| formula | space group | case | functional | remark | result | lab value |
|---|---|---|---|---|---|---|
| MoNi2 | Cmcm | - | SevenNet-l3i5 (machine-learned potential) | - | bulk elastic modulus 242 GPa | - |
| rhombohedral Ga₄BAs₄Sb | R3m | - | SevenNet-0 (machine-learned potential) | without LO-TO splitting | top zone-centre optical mode 520 cm⁻¹ | - |
| rhombohedral GdGa₃O₆ | R3 | -2.4% uniaxial strain along [0001] | PBEsol+SOC | - | maximum site-projected spin moment 6.738 Bohr magnetons; largest single-atom μ_orb (magnitude) 0.017 Bohr magnetons | - |
| tetragonal RbNaS | P4/nmm | - | r²SCAN+D3(BJ)-ATM | - | highest Gamma-point phonon wavenumber of the calculated cell 238.7 cm⁻¹ | - |
| triclinic PbCd₅Te₃S₃ | P1 | - | r²SCAN | - | V/N 31.1 Å^3/atom | - |
| Zn3WN4 | I-42m | - | r²SCAN | - | V/N 12.2 Å^3/atom | - |
| Ba2VO4 | I4/mmm | - | PBEsol | - | V/N 14.4 Å^3/atom | - |
| Na2MgSnTe4 | P2/m | - | PBEsol | - | min. optical phonon freq. at Γ (imag. as negative) 34.45 cm⁻¹ | - |
| tetragonal Rb₂CdF₄ | I4/mmm | - | HSEsol | - | calculated electronic band gap 5.76 eV | - |
| monoclinic ScAsSe₃ | P2₁/m | - | r²SCAN | - | ΔH_f -1.00 eV atom⁻¹ | - |
| rhombohedral ScSnO₂ | R-3m | - | PBEsol | without LO-TO splitting | top zone-centre optical mode 574 cm⁻¹ | - |
| rock-salt SnP | Fm-3m | - | LDA | - | V/N 20.5 Å^3/atom | - |
| 3R-WSe₂ | - | +1% biaxial strain in the (0001) plane | PET-OMAD-S+D3(BJ) (machine-learned potential) | - | V/N 19.1 Å^3/atom | unstrained WSe2 (P63/mmc): volume 20.26 Å³/atom (diffraction) |
| tetragonal TiVRu₂Si₄ | P4/mmm | - | PBEsol+SOC | - | near-Fermi-level density of states (DOS, window half-width ≈ 0.2 eV) 0.593 states/eV per atom | - |
| tetragonal LaCoNiP₂ | I-4m2 | -1% biaxial strain in the (001) plane | HSE06 | - | calculated electronic band gap 0.00 eV | - |
| TiHg | P4/mmm | - | HSE06 | - | spin polarisation in the vicinity of the Fermi level 20.44 %; maximum site-projected spin moment 0.929 Bohr magnetons | - |
| cubic Hf₃Rh | Fm-3m | - | LDA | - | near-Fermi-level density of states (DOS, window half-width ≈ 0.2 eV) 1.196 states/eV per atom; average v_F 3.968 10⁵ m/s | - |
| WZ InP | - | +3% shear strain between [11-20] and [0001] | r²SCAN+D3(BJ) | - | calculated electronic band gap 1.13 eV | InP (P63mc): band gap 1.42 eV (nanostructure, 300 K, photoluminescence) |
| SrYAgSe3 | Cmcm | - | HISS+SOC | - | calculated electronic band gap 2.44 eV | - |
| rhombohedral Ba₃Lu₄O₉ | R32 | +2% biaxial strain in the (0001) plane, other dimensions held | PBEsol | without LO-TO splitting | top zone-centre optical mode 643 cm⁻¹ | - |
| Ti3In3Al2 | P-62m | - | PBEsol | - | near-Fermi-level density of states (DOS, window half-width ≈ 0.2 eV) 0.863 states/eV per atom; G_H 67.74 GPa; Young's modulus (Voigt–Reuss–Hill average) 165.9 GPa; elastic modulus C11 167.4 GPa; elastic modulus C12 59.76 GPa; elastic modulus C13 67.22 GPa | - |
| trigonal Co₂Al₂Ge | P-3m1 | - | BEEF-vdW | - | near-Fermi-level density of states (DOS, window half-width ≈ 0.2 eV) 0.659 states/eV per atom | - |
| cubic perovskite BaNbO₃ | - | - | HSE03+SOC | - | near-Fermi-level density of states (DOS, window half-width ≈ 0.2 eV) 0.213 states/eV per atom | - |
| tetragonal Ag₂ICl | P4/mmm | - | evGW0@PBEsol | - | calculated electronic band gap 1.63 eV | - |